[hybrid DFT (HSE06)] iron indium antimonide Fe6InSb in P4/mmm, No. 123, +3.6% equibiaxial strain in (001), other strain components zero: theoretical band gap E_g = 0.00 eV
[hybrid DFT (HSE06)] Cs2Cd2AsBi in P4mm, No. 99 (remark: doubtful): theoretical band gap E_g = 0.35 eV
[hybrid DFT (HSE06)] Ta2NbB6 in R-3m: theoretical band gap E_g = 0.00 eV
[MS2] yttrium hafnium zirconium oxide Y4Hf3Zr3O18 in Cm, No. 8, under 7.5 GPa: theoretical band gap E_g = 3.19 eV
[DFT (LDA)] HfWS2Te2 in P-3m1, No. 164, -1% equibiaxial strain in (0001): theoretical band gap E_g = 0.00 eV
[DFT-PBEsol] hafnium magnesium titanium arsenide HfMgTi2As2 in I4mm, No. 107: theoretical band gap E_g = 0.00 eV
[optB88-vdW] TiMo3 in R-3m: theoretical band gap E_g = 0.00 eV
[DFT (LDA)] lead zinc oxide PbZn7O8 in P3m1, No. 156: theoretical band gap E_g = 1.27 eV
[DFT (r2SCAN)] rock-salt InAs in Fm-3m, No. 225: theoretical band gap E_g = 0.00 eV; vs experiment: InAs (F-43m): band gap = 0.35 eV (298 K)
[DFT-PBEsol] magnesium mercury zinc selenide Mg3HgZn4Se8 in P3m1, No. 156: theoretical band gap E_g = 0.53 eV
[hybrid DFT (HSE06)] TiCs2F2Cl4 in C2/m, No. 12: theoretical band gap E_g = 3.57 eV
[PBEsol+DMFT] Mo2SnSe2Te4 in P3m1, No. 156: theoretical band gap E_g = 0.00 eV
[hybrid DFT (HSE06)] Ca-Pt-Zn compound Ca2Pt2Zn in Immm, No. 71: theoretical band gap E_g = 0.00 eV
[DFT (LDA)] manganese tin selenide Mn4SnSe8 in R-3m, No. 166, antiferromagnetic order between adjacent (10-10) planes: theoretical band gap E_g = 0.00 eV
[rVV10] C8H10ClN3O in P-1, No. 2, under 1 GPa: theoretical band gap E_g = 2.64 eV
[DFT-PBEsol] neptunium silicide NpSi2 in C2/c, No. 15, +1% equibiaxial strain in (010): theoretical band gap E_g = 0.00 eV
[hybrid DFT (HSE06)] yttrium gallium oxide YGaO3 in Imma, No. 74: theoretical band gap E_g = 5.64 eV
[hybrid DFT (HSE06)] chalcopyrite SnCdP2 in I-42d, No. 122, under +5.4% shear between [110] and [001]: theoretical band gap E_g = 1.02 eV; vs experiment: unstrained SnCdP2 (I-42d): band gap = 1.17 eV
[hybrid DFT (HSE06)] Sc3Hf3MnTeSe in P-6, spins alternating (10-10) planes: theoretical band gap E_g = 0.00 eV
[WC] D022 VNi3 in I4/mmm: theoretical band gap E_g = 0.00 eV
[hybrid DFT (HSE06)] calcium cadmium nitride Ca6Cd2N in Fm-3m, No. 225, +1% equibiaxial strain in (111): theoretical band gap E_g = 0.00 eV
[WC] magnesium manganese fluoride MgMnF6 in P312, No. 149: theoretical band gap E_g = 2.26 eV
[DFT-PBEsol] vanadium copper germanide V2CuGe in Ama2, No. 40: theoretical band gap E_g = 0.00 eV
[DFT-PBEsol] sodium chromium selenide NaCrSe2 in P-3m1, No. 164, under 3 GPa: theoretical band gap E_g = 0.76 eV